compound  symmetry  functional  remark  result  measured
LuF₃ (lutetium trifluoride)  R3̄c  r2SCAN+rVV10  -  magnetic moment per atom 0.00 μ_B/atom  -
alpha-OsP4  P21/c  r2SCAN+rVV10  -  magnetic moment per atom 0.00 μ_B/atom  -
Ba₂TiO₄ (dibarium titanate)  I4/mmm  r2SCAN+rVV10  -  magnetic moment per atom 0.00 μ_B/atom  -
Sr3CrO5  Pmmm  r2SCAN+U  -  average volume per atom 13.9 Å³ per atom  -
Bi3O4Cl  P4/mmm  r2SCAN  -  magnetic moment per atom 0.00 μ_B/atom  -
Co2SiO4  Fd-3m  a test of r2SCAN+U's magnetic order (no splitting calculated)  -  mean AM spin splitting at the HSE06 level 0.000 eV  -
NbSb₂ (niobium diantimonide)  C2/m  r2SCAN  -  average volume per atom 22.9 Å³ per atom  volume = 22.25 Å³/atom (130 K, diffraction)
BeAlB₂  R3m  r2SCAN  -  magnetic moment per atom 0.00 μ_B/atom  -
SrSiS₃  P2₁2₁2₁  r2SCAN+rVV10  -  magnetic moment per atom 0.00 μ_B/atom  -
RbHoO₂  R3̄m  HSE06  4f levels left out  calculated band gap 5.10 eV  -
Ba₂Ag₂CoO₂Se₂  I4/mmm  r2SCAN linear response  -  magnon bandwidth from linear-response theory 50 meV  -
Li₄BeO₃  C222₁  HSE06  -  calculated smallest valence-to-conduction band separation at the same k-point 7.23 eV  -